DFT results

BiInH₆ (space group P4/mmm, tetragonal), ordered, space group P4/mmm, 67% unlike pairs; GGA-PBE; calculated band-gap energy 0.0 eV
CrVPt₂Cd₂ (space group Cm, monoclinic); GGA-PBE; calculated band-gap energy 0.0 eV
AlSbO₄ (space group P3₁21, trigonal); GGA-PBE; V/N 16 Å^3/atom
Ti₃GeO₈ (space group Cmmm, orthorhombic); MACE-MPA-0 (machine-learned potential); V/N 10 Å^3/atom
CdI2-type VTe₂; HSE; total magnetic moment per atom 0.5 Bohr magnetons per atom
Fe3NiB4 (space group Imm2), -1% uniaxial strain along [001]; MACE-MPA-0 (machine-learned potential); V/N 8 Å^3/atom
cubic SrTiO₃; vdW-DF; calculated Eg (direct) 2.193 eV; vs lab value: smallest direct gap 3.75 eV (cubic perovskite)
Cu₂Sb (space group P4/nmm, tetragonal), uniaxially strained by -0.5% along [110]; vdW-DF2; electronic density of states near the Fermi level (within about 0.2 eV) 0.378 states/eV per atom
monoclinic ZrO2 (space group P21/c), at 16 GPa; GGA-PBEsol; V/N 10 Å^3/atom; vs lab value: ZrO2 (P21/c) at ambient pressure: volume 11.72 Å³/atom (diffraction)
TaNbO4 (space group Cmmm), at 5 GPa; GGA-PBEsol; distance from Nb to its farthest first-shell neighbor 2.061 Å; volume strain εV -1.823 %
Pb₃ZrTi₂O₉ (space group P4mm, tetragonal), (001) in-plane biaxial strain of +0.75%; GGA-PBE; V/N 14 Å^3/atom
Ge₂BiSbTe₅ (space group P1, triclinic), ordered, space group P1, 67% unlike pairs; PBEsol+SOC (remark: doubtful: it includes the strain energy of another functional's geometry); enthalpy of formation -0.1 eV atom⁻¹